tetragonal SrAgSCl (P4/nmm, no. 129) (+2.4% uniaxial strain along [001], other dimensions held) was studied in AK13, where its mean electronic relative permittivity equals 4.336 and its long-wavelength refractive index (mean over directions) equals 2.082. tetragonal Sr2CaZn (P4mm, no. 99) was studied in DFT (r2SCAN), where its energy of formation equals -0.09 eV per atom. Within DFT (r2SCAN), trigonal GaAl3Sb4 (P3m1, no. 156) (remark: doubtful) is found to have a static permittivity of 12.3. hexagonal MoN2 (P6_3/mmc, no. 194) (at 10 GPa) was studied in DFT-PBEsol, where its lowest optical phonon at the zone centre (negative if imaginary) equals 162.0 cm⁻¹, its mean lattice thermal conductivity at 300 K equals 145.3 W/(m K), its lattice thermal conductivity across the c axis at 300 K equals 140.2 W/(m K), its lattice thermal conductivity along the c axis at 300 K equals 155.6 W/(m K) and its mean lattice thermal conductivity at 300 K with a single isotope of each element equals 212.9 W/(m K). Within hybrid DFT (HSE06), orthorhombic AlB4N5 (Imm2, no. 44) (at 3 GPa) is found to have a calculated smallest direct gap of 4.729 eV. Within MACE-MPA-0 (machine-learned potential), hexagonal TiCuAl (P6_3/mmc, no. 194) is found to have a shear modulus (Hill average) of 66.35 GPa, a Young's modulus (Hill average) of 167.0 GPa, an elastic constant C11 of 253.1 GPa, an elastic constant C12 of 81.93 GPa, an elastic constant C13 of 71.35 GPa and an elastic constant C33 of 133.8 GPa. tetragonal CdO (I4/m, no. 87) was studied in CAM-B3LYP, where its volume equals 19.3 Å³ per atom. In experiments on CdO (Fm-3m), the volume is 12.94 Å³/atom (diffraction). Within DFT (r2SCAN), trigonal TaV3Ga2C2 (P3m1, no. 156) is found to have an energy of formation of -0.59 eV per atom. Within SevenNet-0 (machine-learned potential), Ir2PdSi2 (P4/mbm) is found to have an energy of formation of -0.61 eV per atom. Within DFT-PBEsol, MoSi2-type TaNi2 is found to have a calculated band gap of 0.00 eV. triclinic NaSe (P-1, no. 2) was studied in vdW-DF-cx, where its calculated smallest direct gap equals 1.131 eV. Pt8NiAu (P4/m) was studied in DFT (LDA) (remark: doubtful: it includes the strain energy of another functional's geometry), where its energy of mixing from Pt4Au and Pt4Ni in the I4/m structure equals 4.410 meV/atom.